{"compound": "Co4Cu3", "space_group": "I4/mmm, #139", "method": "GGA-PBEsol", "density of states within about 0.2 eV of the Fermi level [states/eV per atom]": 0.946, "spin polarisation near the Fermi level [%]": -61.84, "shear modulus (Hill average) [GPa]": 82.77, "Young's modulus (Hill average) [GPa]": 217.8, "elastic constant C11 [GPa]": 328.0, "elastic constant C12 [GPa]": 80.41}
{"compound": "KSnAs", "space_group": "P63mc, #186", "method": "WC", "mean electron mass [electron masses]": 0.10}
{"compound": "In4BNSb4", "space_group": "R3m, #160", "method": "GGA-PBEsol", "volume [Å³ per atom]": 26.8}
{"compound": "Ti6MoCu", "space_group": "Cmmm, #65", "method": "SG4", "remark": "doubtful: it includes the strain energy of another functional's geometry", "energy relative to the I4/mmm order [meV/atom]": -2.171}
{"compound": "MnPd", "space_group": "P4/mmm, #123", "system": "uniaxially strained by +0.75% along [001]", "method": "rSCAN", "density of states within about 0.4 eV of the Fermi level [states/eV per atom]": 0.370, "largest spin moment on one atom [μB]": 4.019, "expt.": "unstrained MnPd (CuAuI type, P4/mmm): ordered moment 4.4 μB (for Mn, 298 K, neutron diffraction)"}
{"compound": "K2TaAlO6", "space_group": "Fm-3m, #225", "system": "uniaxially strained by -4.5% along [001]", "method": "PET-OMat-S (machine-learned potential)", "energy relative to the unstrained cell [meV/atom]": 19.64, "uniaxial stress, positive in tension [GPa]": -12.19}
{"compound": "Mo2Cr3", "space_group": "I4/mmm, #139", "method": "RPA@r2SCAN", "energy of formation [eV per atom]": 0.07}
{"compound": "ZnHf4In5", "space_group": "P4/mmm, #123", "method": "HSE", "calculated band gap [eV]": 0.00}
{"compound": "PdNiGe2", "space_group": "P21/m, #11", "system": "under 3 GPa pressure", "method": "HSE", "volume [Å³ per atom]": 14.3}
{"compound": "TiZrPtS6", "space_group": "P3m1, #156", "system": "under 3 GPa pressure", "method": "TM", "density of states within about 0.2 eV of the Fermi level [states/eV per atom]": 0.121}
{"compound": "ZrTeSe4", "space_group": "C2/m, #12", "method": "rev-vdW-DF2", "remark": "without LO-TO splitting", "top optical phonon [cm⁻¹]": 231}
{"compound": "Zr2TiV6Mn3", "space_group": "Immm", "system": "+1% uniaxial strain along [001]", "method": "GGA-PBEsol", "density of states within about 0.4 eV of the Fermi level [states/eV per atom]": 1.073, "energy relative to the unstrained cell [meV/atom]": 1.024, "uniaxial stress, positive in tension [GPa]": 2.166}
{"compound": "YCo5", "space_group": "P6/mmm, #191", "method": "r²SCAN", "net moment [μB per atom]": 1.31, "expt.": "saturation moment per atom 1.402 μB (CaCu5 type hexagonal, single crystal, 4 K, SQUID magnetometry)"}
{"compound": "Sr2CuZn2Sb3", "space_group": "P63/mmc, #194", "method": "HSE12", "calculated band gap [eV]": 0.31}
{"compound": "Ruddlesden-Popper Ba4Zr3S10", "space_group": "I4/mmm, #139", "system": "uniaxially strained by +3% along [110]", "method": "r²SCAN", "volume [Å³ per atom]": 26.9}
{"compound": "Al5InP2As4", "space_group": "P3m1, #156", "system": "uniaxially strained by -1% along [1-100]", "method": "DD-r2SCANH", "calculated smallest direct gap [eV]": 2.240}
{"compound": "C5N4", "space_group": "R3c, #161", "method": "rev-vdW-DF2", "volume [Å³ per atom]": 14.0}
{"compound": "ordered Ga0.5Al0.5Te0.375Se0.125S0.5", "space_group": "P3m1, #156", "method": "GLLB-SC", "calculated band gap [eV]": 2.00}
{"compound": "ordered In0.25Ga0.75P0.5Sb0.5", "space_group": "Cmm2, #35", "method": "r²SCAN", "transverse speed of sound in a polycrystal [km/s]": 2.731, "elastic Debye temperature [K]": 305.7}
{"compound": "A15 Ti3Ir", "system": "uniaxial ε_[110] = +2.25%, ε⊥ = 0", "method": "HSE", "energy relative to the unstrained cell [meV/atom]": 2.556, "uniaxial stress, positive in tension [GPa]": 3.272}
{"compound": "NbCr5", "space_group": "Cmmm, #65", "method": "HSE", "calculated band gap [eV]": 0.00}
{"compound": "CsAgZnSe2", "space_group": "Cmme, #67", "method": "HSE", "energy of formation [eV per atom]": -0.87}
{"compound": "La4Pd3Rh", "space_group": "P-1, #2", "system": "biaxially strained by +2% in the (001) plane, cell otherwise fixed", "method": "GGA-PBEsol", "density of states within about 0.4 eV of the Fermi level [states/eV per atom]": 0.706, "energy relative to the unstrained cell [meV/atom]": 9.773, "mean in-plane stress, positive in tension [GPa]": 3.078}
{"compound": "Mg3Zn2S2Te3", "space_group": "Imm2", "method": "BEEF-vdW", "calculated band gap [eV]": 1.38}
{"compound": "WRu4", "space_group": "I4/m", "method": "GGA-PBEsol", "density of states within about 0.2 eV of the Fermi level [states/eV per atom]": 1.008, "shear modulus (Hill average) [GPa]": 172.3, "Young's modulus (Hill average) [GPa]": 441.4, "elastic constant C11 [GPa]": 529.6, "elastic constant C12 [GPa]": 218.3, "elastic constant C13 [GPa]": 260.4}
{"compound": "Mg12Zn2In3Ga", "space_group": "P-6", "system": "+3% biaxial strain in the (10-10) plane", "method": "PET-OMat-S (machine-learned potential)", "energy relative to the unstrained cell [meV/atom]": 8.475, "mean in-plane stress, positive in tension [GPa]": 1.980}
{"compound": "In3AsSb2", "space_group": "P-3m1, #164", "system": "ordered, space group P3m1, 17% unlike pairs", "method": "r²SCAN", "remark": "doubtful: a label or description may not fit the structure that was computed", "energy of formation [eV per atom]": -0.08}
{"compound": "TaRe2S4Se2", "space_group": "P3m1, #156", "method": "r2SCAN+D3(BJ)", "density [g/cm³]": 7.703, "mean distance to the nearest neighbour [Å]": 2.453, "lattice constant a [Å]": 3.335, "lattice constant c [Å]": 18.79, "mean distance from the Ta site to its 6 nearest neighbours [Å]": 2.566}
{"compound": "BaHgSi", "space_group": "P63/mmc, #194", "method": "rMS-RPBEl", "energy of formation [eV per atom]": -0.43}
{"compound": "Fe5GaIn2", "space_group": "P4/mmm", "system": "at 10 GPa", "method": "r²SCAN", "volume [Å³ per atom]": 13.5}
{"compound": "YIn3B4O12", "space_group": "R32", "system": "at 16 GPa", "method": "DD-r2SCANH", "calculated smallest direct gap [eV]": 7.606}
{"compound": "CsVN2", "space_group": "Fd-3m, #227", "system": "uniaxial ε_[110] = +1%, ε⊥ = 0", "method": "Hartree-Fock", "calculated band gap [eV]": 7.61}